* Ta$_3$CuZn$_2$ (P4/mmm, No. 123): r2SCAN meta-GGA mean atomic volume 15.4 Å3/atom
* Hg5SSeTe3 (R3m), -1% uniaxial strain along [0001]: SOGGA mean atomic volume 31.0 Å3/atom
* TiCrC$_2$ (R3m, No. 160): SevenNet-0 (machine-learned potential) mean atomic volume 9.3 Å3/atom
* Cd$_3$ZnSe$_3$Te (Pm, No. 6), (010) in-plane biaxial strain of -1.6%: PET-MAD-S 1.6 (machine-learned potential) mean atomic volume 28.3 Å3/atom
* orthorhombic Cu2GeSe3 (Imm2), -1% biaxial strain in the (010) plane: HSE12s mean atomic volume 21.7 Å3/atom [expt.: unstrained Cu2GeSe3 (Cc): volume = 21.48 Å³/atom (293 K, diffraction)]
* YScNb$_2$Ge$_2$ (P4mm, No. 99): optB86b-vdW mean atomic volume 19.8 Å3/atom
* CuAl2-type Cr$_2$B: PET-OMat-S (machine-learned potential) mean atomic volume 9.4 Å3/atom [expt.: volume = 9.67 Å³/atom (diffraction)]
* Au4TeSe (P4mm): vdW-DF3-opt1 mean atomic volume 24.8 Å3/atom
* AlLa$_2$Y (P4mm, No. 99): MACE-MPA-0 (machine-learned potential) mean atomic volume 30.6 Å3/atom
* alpha-anhydrous cadmium sulfate (Pmn21, no. 31): PET-MAD-S 1.6+D3(BJ) (machine-learned potential) mean atomic volume 12.1 Å3/atom [expt.: volume = 12.12 Å³/atom (diffraction)]
* TaAuAg (P4/nmm): PET-OMat-S (machine-learned potential) mean atomic volume 17.8 Å3/atom
* Co$_7$Al (Fm$\bar{3}$m, No. 225): HSE06 hybrid DFT mean atomic volume 11.7 Å3/atom
* MgAg$_3$ (Pmmm, No. 47): OFR2 mean atomic volume 17.1 Å3/atom [expt.: MgAg3 (Pm-3m): volume = 17.34 Å³/atom (diffraction)]
* RbKF$_2$ (R$\bar{3}$m, No. 166): DFT-LDA mean atomic volume 18.7 Å3/atom
* MgCd$_2$SeTe$_2$ (Cm, No. 8): r²SCAN-L mean atomic volume 32.4 Å3/atom
* VRh (Pm$\bar{3}$m, No. 221): MS-B86bl mean atomic volume 14.0 Å3/atom [expt.: VRh (P4/mmm): volume = 13.58 Å³/atom (diffraction)]
* V$_8$Cr$_3$W (C2/m, No. 12): r2SCAN meta-GGA mean atomic volume 13.0 Å3/atom
* TiCo$_4$Ag$_3$ (I4/mmm, No. 139): EAM (force field) mean atomic volume 14.4 Å3/atom
* RaSr2Se3 (P-3m1): GGA-PBEsol mean atomic volume 32.5 Å3/atom
* CuCo$_2$Ni$_2$ (C2/m, No. 12): HSEsol (remark: doubtful: the cell isn't fully relaxed) mean atomic volume 11.1 Å3/atom
* Hf$_2$GaN (R3m, No. 160), at 10 GPa: r2SCAN meta-GGA mean atomic volume 14.6 Å3/atom
* Ba$_2$Te$_3$S (P1, No. 1): r2SCAN meta-GGA mean atomic volume 38.8 Å3/atom
* ZnIn$_2$SnN$_4$ (I$\bar{4}$, No. 82): PET-OMAD-S (machine-learned potential) mean atomic volume 14.5 Å3/atom
* α-MgSO$_4$: r2SCAN meta-GGA mean atomic volume 10.9 Å3/atom [expt.: volume = 11.03 Å³/atom (300 K, diffraction)]